[r2SCAN+D4] tetragonal Ti2Na2As2O (I4/mmm): spin moment per Ti atom = 0.48 Bohr magnetons
[PBE+U] monoclinic V2ZnBa2O8 (P21/c): theoretical smallest direct gap = 3.50 eV
[an optimally tuned hybrid with spin-orbit coupling] monoclinic Hg3Bi2S2Cl8 (C2/m), on the r2SCAN+rVV10 structure: theoretical smallest direct gap = 4.19 eV [observed: optical gap 3.26 eV (at an unstated temperature, by optical measurement)]
[DFT (LDA)] antifluorite magnesium plumbide: longitudinal elastic wave velocity = 3.79 km/s, transverse sound speed c_T = 2.24 km/s, Debye temperature (Θ_D) = 250 K [observed: Debye temperature 275 K (from elastic constants, from measured elastic constants)]
[HSE06+D3] monoclinic zinc tungstate: G (polycrystalline average) = 59.2 GPa, isotropic Young's modulus = 159 GPa, ν_iso = 0.340, elastic tensor component C11 = 250 GPa, elastic tensor component C12 = 115 GPa, elastic tensor component C13 = 128 GPa
[HSEsol] Ag8SiS6 (Pna21): formation enthalpy = -0.30 eV/atom
[revPBE] Ba2YbTaO6 (Fm-3m): spin moment per Yb atom = 0.82 Bohr magnetons
[revPBE] cobalt triantimonide skutterudite: volume per atom = 24.1 Å^3/atom [observed: volume 23.05 Å³/atom (diffraction)]